Calculated properties

PBE+U predicts that GdPt2C [P6222] has a length of lattice vector a of 5.322 Å and a c-axis lattice parameter of 8.169 Å.

PBE+D3(BJ) predicts that trigonal HfSSe [P3m1] ((0001) biaxial strain, ε = +1.5%) has a length of lattice vector a of 3.715 Å, a c-axis lattice parameter of 5.875 Å, a crystal density of 6.846 g cm⁻³, a mean nearest-neighbor separation of 2.595 Å, a smallest first-neighbour distance of hafnium of 2.551 Å and a first-shell Hf bond distance (max.) of 2.683 Å.

PBE+U gives Na2Co4Zn2O7 [P42nm] a length of lattice vector a of 10.83 Å and a c-axis lattice parameter of 3.302 Å.

PBEsol predicts that rhombohedral LiAg3O2 [R-3m] (P = 7.5 GPa) has a length of lattice vector a of 6.142 Å, a c-axis lattice parameter of 7.931 Å, a crystal density of 6.969 g cm⁻³, a mean nearest-neighbor separation of 1.855 Å and an average Li-site bond length (2 nearest neighbors) of 1.703 Å. Measurements on LiAg3O2 (Ibam) at ambient pressure find a density of 7.04 g/cm³.

PBE gives orthorhombic ordered Sn0.25Ge0.75O2 [Cmmm] (uniaxial strain ∥ [001]: -4.5%) a length of lattice vector a of 6.547 Å, a cell length b of 6.612 Å, a c-axis lattice parameter of 5.729 Å, a crystal density of 6.221 g cm⁻³, a mean nearest-neighbor separation of 1.891 Å and a smallest first-neighbour distance of tin of 2.009 Å.

rev-vdW-DF2 gives monoclinic Sn3PbO4 [Cm] a length of lattice vector a of 5.118 Å, a cell length b of 4.714 Å, a c-axis lattice parameter of 12.06 Å, a crystal density of 7.163 g cm⁻³, a mean nearest-neighbor separation of 2.169 Å and a conventional-cell β of 91.36 °.

PBEsol gives tetragonal PbTi2SnS6 [P4/mmm] a length of lattice vector a of 4.691 Å, a c-axis lattice parameter of 9.389 Å, a crystal density of 4.935 g cm⁻³ and a mean nearest-neighbor separation of 2.537 Å.

PBEsol gives tetragonal K2NiO2 [I4/mmm] ((001) biaxial strain, ε = -2.4%) a length of lattice vector a of 3.824 Å, a c-axis lattice parameter of 12.79 Å, a crystal density of 2.999 g cm⁻³, a mean nearest-neighbor separation of 2.099 Å, a smallest first-neighbour distance of potassium of 2.719 Å and a first-shell K bond distance (max.) of 2.742 Å. In experiments on unstrained K2NiO2 (I4/mmm), a = 3.953, c = 12.853 Å.